First-principles data

Zn3SeTe2 (I-4m2) was studied in Stillinger-Weber (force field), where its volume equals 26.5 Å³ per atom.
SbNO₂F₆ (Cmmm) was studied in SevenNet-l3i5+D3(BJ) (machine-learned potential) (remark: doubtful: it relaxed to a cell whose proportions differ from the given one's by over 8%), where its volume equals 14.7 Å³ per atom.
Ag₄SnBi (F-43m) was studied in TM, where its volume equals 20.4 Å³ per atom.
iron monosilicide (P2₁/c) (+0.8% [100] uniaxial strain) was studied in CHGNet 0.3.0 (machine-learned potential), where its volume equals 11.0 Å³ per atom.
Sn2Cd2Se3Te (C2/m) was studied in r²SCAN, where its volume equals 26.4 Å³ per atom.
NaLiZnS₂ (P3m1) was studied in r²SCAN+rVV10, where its volume equals 17.9 Å³ per atom.
Within PET-OMAD-S (machine-learned potential), cubic CsPbCl3 (Pm-3m) is found to have a volume of 35.4 Å³ per atom. In experiments on it, the volume is 35.22 Å³/atom (diffraction).
Co₃Si (P6₃/mmc) (-1.5% [1-100] uniaxial strain) was studied in r²SCAN+rVV10, where its volume equals 10.0 Å³ per atom.
Within SevenNet-0 (machine-learned potential), Ca₃SeTe₂ (P-3m1) is found to have a volume of 30.8 Å³ per atom.
chromium dinitride (P6₃/mmc) was studied in GGA-PBEsol, where its volume equals 7.7 Å³ per atom.
HfPdSi (Pnma) was studied in r²SCAN, where its volume equals 16.0 Å³ per atom. In experiments on it, the volume is 16.05 Å³/atom (diffraction).
YWP₃ (Cmcm) was studied in SCAN+rVV10, where its volume equals 27.6 Å³ per atom.